MgSiO3 in C2/m, (100) surface, 20.7 Å film; WC; ionization energy 6.5 eV
(11-20) AsGaIn$_{2}$Sb$_{2}$ surface in P3m1, trigonal, thickness t = 9.0 Å; LDA; ionization energy 4.8 eV
AgGaO$_{2}$ (silver gallium oxide) in P3m1, trigonal, (11-20) surface plane, thickness t = 6.4 Å; PBE (remark: doubtful: the cells may differ in a second way, such as a distortion that only some of them made, so their differences needn't come from the stated change); ionization energy 6.2 eV
MoS$_{4}$W in C2/m, monoclinic, two-dimensional (2D) nanosheet, number of layers: 1; PBE+D3(BJ); ionization energy 5.8 eV
InP (indium phosphide), (110) surface plane, thickness t = 10.4 Å; PBEsol; ionization energy 5.2 eV [measured: ionisation energy = 5.69 eV ((110) face, photothreshold)]
Si2N2O in Cmc21, (010) surface, 8.2 Å film; PBEsol; ionization energy 6.3 eV
(11-20) GaInPSb surface in R3m, rhombohedral, thickness t = 6.4 Å; PBEsol; ionization energy 4.9 eV
3R-tungsten disulfide in R3m, rhombohedral, two-dimensional (2D) nanosheet, 2-layer-thick film; PBEsol (remark: doubtful); ionization energy 5.1 eV [measured: WS2 (R3m): ionisation energy = 5.74 eV (film, 1 layer)]
(11-20) GaInSe$_{3}$ surface in R3c, rhombohedral, thickness t = 13.6 Å; PBE; ionization energy 5.8 eV
(100) As$_{2}$In$_{3}$P surface in Imm2, orthorhombic, thickness t = 4.3 Å; PBEsol; ionization energy 5.2 eV
1T-hafnium diselenide in P-3m1, trigonal, two-dimensional (2D) nanosheet, 4-layer-thick film; LDA; ionization energy 5.7 eV
(010) Ge$_{2}$SeSnTe$_{2}$ surface in P3m1, trigonal, thickness t = 6.3 Å; PBE; ionization energy 4.8 eV
(11-20) Al$_{2}$Ga$_{2}$InSb$_{5}$ surface in R3m, rhombohedral, thickness t = 8.9 Å; PBE; ionization energy 4.7 eV
SnGe3 in R3m, (11-20) surface, 8.3 Å film, hydrogen-capped; PBEsol; ionization energy 4.5 eV
CoF$_{4}$Mn, (100)-oriented film, ~10 Å slab cut parallel to the {110} planes of the tetragonal parent structure; PBE+U (remark: not the ground state); ionization energy 5.4 eV
S$_{3}$Sb$_{4}$SeTe$_{2}$, two-dimensional (2D) nanosheet; PW91 (remark: doubtful); ionization energy 5.1 eV